Computed values

[PBEsol] CsInS2 (R-3m): atomic volume = 26.3 Å3/atom
[PET-OMAD-S (machine-learned potential)] Pb2MgS2Se (I4/mmm), at 8 GPa: atomic volume = 21.4 Å3/atom
[PBEsol] Mg4NbS4O (Cm): atomic volume = 15.6 Å3/atom
[r2SCAN+D3(BJ)-ATM] calcium magnesium bismuth nitride CaMg3Bi2N6 (P1): atomic volume = 15.2 Å3/atom
[r2SCAN] cadmium zinc sulfide CdZn2S3 (I-4m2), biaxially strained by +1.5% in the (001) plane: atomic volume = 21.6 Å3/atom
[r2SCAN] ScInW2N6 (Pm): atomic volume = 14.1 Å3/atom
[HSE12] HgCdSeTe (R3m), biaxially strained by +2% in the (0001) plane: atomic volume = 32.8 Å3/atom
[HSE06] Zn-Ga-Al compound ZnGaAl (F-43m): atomic volume = 18.1 Å3/atom
[SevenNet-0 (machine-learned potential)] magnesium cadmium zinc oxide MgCdZn2O4 (P-42m): atomic volume = 13.5 Å3/atom
[mBEEF] zirconium platinum silicide Zr6PtSi2 (P-62m): atomic volume = 19.7 Å3/atom
[PBEsol] zinc-blende ZnTe, at 2 GPa: atomic volume = 26.9 Å3/atom [observed: ZnTe (F-43m) at ambient pressure: volume = 28.22 Å³/atom (diffraction)]
[MACE-MPA-0 (machine-learned potential)] cesium tin bromide CsSnBr3 (I4/mcm): atomic volume = 40.5 Å3/atom
[Stillinger-Weber (force field)] Zn4SSe2Te (P3m1): atomic volume = 23.7 Å3/atom
[HSE06] ruthenium silicide Ru2Si3 (P-3m1): atomic volume = 13.8 Å3/atom [observed: Ru2Si3 (P-4c2): volume = 13.47 Å³/atom (diffraction)]
[PBEsol] ordered In0.125Ga0.875Sb (F-43m): atomic volume = 29.3 Å3/atom
[r2SCAN] Cs2GeF2Cl4 (I4/mmm), at 4 GPa: atomic volume = 23.5 Å3/atom
[r2SCAN] Lu2Ag2Se3S (Cm), at 2 GPa: atomic volume = 23.5 Å3/atom
[mBEEF] vacancy-ordered double perovskite SnCs2Br6: atomic volume = 38.9 Å3/atom
[r2SCAN] ZrGeSb (P4/nmm): atomic volume = 21.2 Å3/atom
[r2SCAN] Ag-Au-Al compound AgAuAl2 (P4mm): atomic volume = 16.5 Å3/atom
[r2SCAN] Sc3As2S (Immm), biaxially strained by -3% in the (100) plane: atomic volume = 18.8 Å3/atom
[PET-OMAD-S+D3(BJ) (machine-learned potential)] beta-InSe, ε_[11-20] = +0.5%, uniaxial: atomic volume = 27.6 Å3/atom
[PBEsol] Pt7In (Fm-3m): atomic volume = 15.5 Å3/atom
[r2SCAN] Sc-Ni-Cu compound ScNi4Cu (F-43m), at 2 GPa: atomic volume = 12.1 Å3/atom